## scrutinyite (lead(IV) oxide)
GAM results
remark: without LO-TO splitting
top zone-centre optical mode: 547 cm^-1
measured: PbO2 (P42/mnm): highest zone-centre phonon 653 cm⁻¹ (Raman)